According to PET-MAD-S 1.6 (machine-learned potential), AgMg2Pt (P4/mmm, #123) has an elastic tensor component C44 of 64.45 GPa, a ν_H of 0.339, a polycrystalline longitudinal elastic wave velocity v_l of 3.662 km s⁻¹, a transverse elastic wave velocity in the polycrystal of 1.808 km s⁻¹ and a θ_D from elastic constants of 236.3 K.
At the LDA level, Sc3Pd2Ni (P4/mmm) (-1% uniaxial strain along [110]) shows an electronic density of states near the Fermi level (within about 0.2 eV) of 0.631 states/eV per atom, a strain energy of 0.619 meV per atom and a uniaxial stress σ (positive in tension) of -1.253 GPa.
According to LDA, Mg2SnTe4Tl2 (C2/m, #12) has a calculated energy band gap of 0.59 eV.
At the r2SCAN level, Cr2CuMnN (P4/mmm, #123) shows a total magnetic moment per atom of 1.77 μB per atom.
At the HSE06 level, AlAuIn4Te8 (P-42m, #111) shows a calculated energy band gap of 1.04 eV.
At the LDA level, ReS3TeV (P3m1, #156) (using the MoReS3Te cell parameters) shows an electronic density of states near the Fermi level (within about 0.2 eV) of 0.864 states/eV per atom and a largest on-site spin moment of 0.001 μB.
At the r2SCAN level, Ca2SSe2Sn (Imm2, #44) shows a highest zone-center phonon frequency of the computed cell of 230.9 1/cm and a formation energy referenced to the Immm phases of Ca2SnS3 and Ca2SnSe3 of 7.601 meV per atom.
According to PET-OMat-S (machine-learned potential), BeO (P4_2/mnm, #136) ((110) biaxial strain, ε = +2%) has an average volume per atom of 7.5 Å³/atom. Experimentally, unstrained BeO (P42/mnm) has a volume of 6.97 Å³/atom (diffraction).